First-principles data

At the HSE06@PBE level, a (010) slab of orthorhombic AlIn2AsSb2 (space group Imm2, No. 44) (film 6.6 angstroms in thickness) shows an IP of 5.06 eV.
At the HSE06@PBE level, the (100) surface of Ga4AlAs5 (space group Imm2) (6.0 Å film) shows an IP of 5.43 eV.
Experimentally, SrF2 (Fm-3m) has an ionisation energy of 10.96 eV (printed as work function, counted from valence band top). According to PBEsol, a (111) slab of cubic strontium difluoride (space group Fm-3m, No. 225) (film 16.9 angstroms in thickness) has an IP of 7.71 eV.
At the LDA level, a 2D form of hexagonal Hg3AsSe3SI (space group P6_3mc, No. 186) (3-layer stack) (remark: doubtful) shows an IP of 5.01 eV.
At the PBE level, a (110) slab of zinc-blende boron monophosphide (space group F-43m, No. 216) (film 11.3 angstroms in thickness) shows an IP of 5.55 eV.
At the HSE06 level, a sheet of HfSSe (remark: doubtful) shows an IP of 7.10 eV.
According to PBEsol, a (100) slab of monoclinic Nb2CO2Se (space group P2_1, No. 4) (film 5.4 angstroms in thickness) has an IP of 5.23 eV.
According to HSE06@PBE, Cd substituting for Al (next to 1 Al and 3 S) in a sheet of Al2SeS (7.14% Cd) (remark: doubtful) has an IP of 6.47 eV.
At the HSE06@PBE level, a 2D form of monoclinic Bi3SbTe6 (space group Cm, No. 8) (1-layer slab) shows an IP of 5.46 eV.
At the PBE+D3(BJ) level, a 2D form of rhombohedral WSSe (space group R3m, No. 160) (1-layer slab) (remark: doubtful) shows an IP of 5.77 eV.
According to PBE, a (10-10) slab of wurtzite indium mononitride (film 9.2 angstroms in thickness) has an IP of 5.21 eV.
At the PBE+D3(BJ) level, a (100) slab of tetragonal ZnBaAsF (space group P4/nmm, No. 129) (film 4.2 angstroms in thickness) shows an IP of 3.93 eV.
According to PBE, the (111) surface of C (space group Fd-3m) (10.3 Å film, hydrogen-capped) has an IP of 3.51 eV.
When the (110) surface of GaAs (F-43m) is measured, the ionisation energy is 5.4 eV (single crystal, (110) face, cleaved surface, photoelectric yield spectra). At the PBEsol level, a (110) slab of zinc-blende gallium monoarsenide (film 22.0 angstroms in thickness) shows an IP of 4.92 eV.
At the r²SCAN+rVV10 level, a sheet of AsSbI6 (space group R3) (1 layer) shows an IP of 6.20 eV.
According to PBEsol, a (100) slab of orthorhombic perovskite lanthanum indium oxide (film 11.9 angstroms in thickness) has an IP of 5.79 eV.
According to HSE06, a 2D form of ScSb3STe5 (remark: doubtful: the step to a band edge, which was taken from another method's bands, may not hold here) has an IP of 4.96 eV.
Experiment gives InAs (F-43m) an ionisation energy of 5.31 eV (photothreshold). According to PBE+D3(BJ), a (11-20) slab of wurtzite indium monoarsenide (space group P6_3mc, No. 186) (film 8.7 angstroms in thickness) has an IP of 4.99 eV.
In experiments on ZrS2 (P-3m1), the ionisation energy is 6.9 eV (single crystal, (001) face, photoemission threshold). According to PBE+D3(BJ), a 2D form of hexagonal zirconium disulphide (space group P6_3mc, No. 186) (2-layer stack) has an IP of 6.34 eV.
At the optB88-vdW level, a sheet of LiNH2O3 (space group P21/c) (2 layers) shows an IP of 5.91 eV.
According to HSE06, a (001) slab of orthorhombic CdAs (space group Pbca, No. 61) (film 8.0 angstroms in thickness) has an IP of 5.03 eV.
At the PBEsol level, a (010) slab of monoclinic Al2Ga3P4As (space group Cm, No. 8) (film 7.8 angstroms in thickness) shows an IP of 5.44 eV.
According to PBE+D3(BJ), a sheet of Sn3S2Se4 (space group C2/m) (2 layers) has an IP of 6.00 eV.
According to PBE, a (11-20) slab of hexagonal Ge3C (space group P-6m2, No. 187) (film 9.1 angstroms in thickness) has an IP of 4.34 eV.